Calculated properties

| Formula | Symmetry | System | Theory | Atomic volume [Å³/atom] | measured |
|---|---|---|---|---|---|
| tetragonal MgAg₂SiS₄ | P-42m | - | DFT (PBEsol) | 21.0 | - |
| triclinic CuAgGa₂Se₂Te₂ | P1 | - | HISS | 25.9 | - |
| antifluorite K2O | Fm-3m | - | MACE-MPA-0 (machine-learned potential) | 23.0 | volume 22.22 Å³/atom (diffraction) |
| thortveitite (scandium pyrosilicate) | - | -2.4% biaxial strain in the (001) plane | MS1 | 11.4 | unstrained Sc2Si2O7 (C2/m): volume 11.47 Å³/atom (diffraction) |
| cubic Cu₇Te | Fm-3m | - | optB88-vdW | 13.8 | - |
| tetragonal Ti₂Rh₂AsP | P-4m2 | - | hybrid DFT (HSE06) | 16.0 | - |
| cubic elemental silicon | Ia-3 | -0.8% biaxial strain in the (001) plane | DFT (r2SCAN) | 18.1 | unstrained Si (Ia-3): volume 18.26 Å³/atom (diffraction) |
| hexagonal AlZr₆Sn | P-6m2 | - | DFT (PBEsol) | 21.0 | - |
| Sn4PbS2Se3 | Imm2 | - | DFT (r2SCAN) | 27.1 | - |
| rhombohedral ScAlN₂ | R3m | +3% biaxial strain in the (0001) plane | DFT-LDA | 12.5 | - |
| tetragonal SrPtGe₃ | I4mm | +2.4% uniaxial strain along [001] | PET-MAD-S 1.6 (machine-learned potential) | 20.9 | - |
| orthorhombic InGaP₂ | Cmmm | at 1.5 GPa | DFT-LDA | 23.0 | - |
| Mg5ZnTe6 | P-31m | -1% uniaxial strain along [0001] | r2SCAN+rVV10 | 25.4 | - |
| monoclinic Ag₂Al₂SSe₃ | C2 | - | DFT (r2SCAN) | 23.7 | - |
| cubic La₃SnO | Pm-3m | - | BEEF-vdW | 26.4 | - |
| rhombohedral BaSbH | R3m | - | PET-MAD-S 1.6 (machine-learned potential) | 30.3 | - |